At the GGA-PBEsol level, CaCrO4 in I4_1/amd (remark: without LO-TO splitting) shows a highest zone-center phonon frequency of 942 cm⁻¹.

At the MACE-MPA-0 (machine-learned potential) level, CaCo2SiPb in I4mm (remark: without LO-TO splitting) shows a highest zone-center phonon frequency of 357 cm⁻¹.

According to LDA, NiGe in P63/mmc (remark: without LO-TO splitting) has a highest zone-center phonon frequency of 329 cm⁻¹.

At the GGA-PBEsol level, LaTi2Ga2 in I4/mmm (on the lattice of LaSc2Ga2) (remark: without LO-TO splitting) shows a highest zone-center phonon frequency of 198 cm⁻¹.

At the LDA level, TaP in I4_1md ((001)-plane biaxial strain: +0.8%) (remark: without LO-TO splitting) shows a highest zone-center phonon frequency of 411 cm⁻¹. Experimentally, unstrained TaP (I41md) has a highest zone-centre phonon of 411 cm⁻¹ (single crystal, Raman at room temperature).

According to r²SCAN, L10 AuCu in P4/mmm (+2% uniaxial strain along [110]) (remark: without LO-TO splitting) has a highest zone-center phonon frequency of 193 cm⁻¹.

At the r²SCAN level, Ag2Al2SSe3 in C2 (+3.6% strain along [100], no Poisson relaxation) (remark: without LO-TO splitting) shows a highest zone-center phonon frequency of 389 cm⁻¹.

At the LDA level, Ba2ScZrO6 in Fm-3m (remark: without LO-TO splitting) shows a highest zone-center phonon frequency of 766 cm⁻¹.

At the r²SCAN level, Ba2SrP2O6 in C2/m (at the lattice parameters of Ba2SrB2O6) (remark: without LO-TO splitting) shows a highest zone-center phonon frequency of 982 cm⁻¹.

According to GGA-PBEsol, TaAu in P4/nmm (+2.4% uniaxial strain along [100], other dimensions held) (remark: without LO-TO splitting) has a highest zone-center phonon frequency of 176 cm⁻¹.

At the BEEF-vdW level, Ta2PtPd in Cmmm ((001)-plane biaxial strain: +1%) (remark: without LO-TO splitting) shows a highest zone-center phonon frequency of 185 cm⁻¹.

At the r²SCAN level, NiAu4Li in P4/mmm (remark: without LO-TO splitting) shows a highest zone-center phonon frequency of 371 cm⁻¹.

At the PET-OMat-S (machine-learned potential) level, Fe6ZnGe in P4/mmm (remark: without LO-TO splitting) shows a highest zone-center phonon frequency of 279 cm⁻¹.

According to HSE06, Cd2HgSeTe2 in Cm (remark: without LO-TO splitting) has a highest zone-center phonon frequency of 172 cm⁻¹.

According to GGA-PBEsol, SrMn2Sb2 in P-3m1 ((0001)-plane biaxial strain: -1%) (remark: not the ground state; without LO-TO splitting) has a highest zone-center phonon frequency of 242 cm⁻¹.

At the r²SCAN level, SnSi3 in P2/m (remark: without LO-TO splitting) shows a highest zone-center phonon frequency of 475 cm⁻¹.

According to r²SCAN, Ca2Ag2Al in Immm (remark: without LO-TO splitting) has a highest zone-center phonon frequency of 257 cm⁻¹.

According to r²SCAN, Sr3V2O8 in R-3m (remark: without LO-TO splitting) has a highest zone-center phonon frequency of 900 cm⁻¹.

At the r²SCAN level, RbY2TlTe4 in P-6m2 (remark: without LO-TO splitting) shows a highest zone-center phonon frequency of 192 cm⁻¹.

According to r²SCAN, BaHgGa2Al in I-4m2 (at the lattice parameters of BaZnGa2Al) (remark: without LO-TO splitting) has a highest zone-center phonon frequency of 248 cm⁻¹.

According to PET-MAD-S 1.6 (machine-learned potential), B3PAsSb in P3m1 (under 4 GPa pressure) (remark: without LO-TO splitting) has a highest zone-center phonon frequency of 815 cm⁻¹.

According to r²SCAN, Ta2Pb2CGe3 in Pmm2 (remark: without LO-TO splitting) has a highest zone-center phonon frequency of 664 cm⁻¹.

At the GGA-PBEsol level, TaRu2In in Fm-3m (remark: without LO-TO splitting) shows a highest zone-center phonon frequency of 226 cm⁻¹.

At the rVV10 level, VCdBr4 in C2/m (remark: without LO-TO splitting) shows a highest zone-center phonon frequency of 225 cm⁻¹.

At the HSEsol level, Ba4PBiO in I4mm (remark: without LO-TO splitting) shows a highest zone-center phonon frequency of 292 cm⁻¹.

At the HSE06 level, BaMgLi2V2O8 in P-3 (remark: without LO-TO splitting) shows a highest zone-center phonon frequency of 905 cm⁻¹.

At the SevenNet-0 (machine-learned potential) level, ZrAuZn4 in P6/mmm (remark: without LO-TO splitting) shows a highest zone-center phonon frequency of 201 cm⁻¹.

According to r²SCAN, Fe8In in I4/mmm (remark: without LO-TO splitting) has a highest zone-center phonon frequency of 309 cm⁻¹.

At the GGA-PBEsol level, 27R-SiC (under uniaxial strain of +1% in the [0001] direction) (remark: without LO-TO splitting) shows a highest zone-center phonon frequency of 925 cm⁻¹. In the lab, unstrained SiC (3-layer polytype, F-43m) shows a highest zone-centre phonon of 795 cm⁻¹ (Raman).

At the GGA-PBEsol level, Zr2CdN in Cmcm (remark: without LO-TO splitting) shows a highest zone-center phonon frequency of 540 cm⁻¹.

At the r²SCAN level, Al3BN2Sb2 in P3m1 (remark: without LO-TO splitting) shows a highest zone-center phonon frequency of 977 cm⁻¹.

At the r2SCAN+rVV10 level, NbF2Cl2 in P2/c (under 4.5 GPa pressure) (remark: without LO-TO splitting) shows a highest zone-center phonon frequency of 537 cm⁻¹.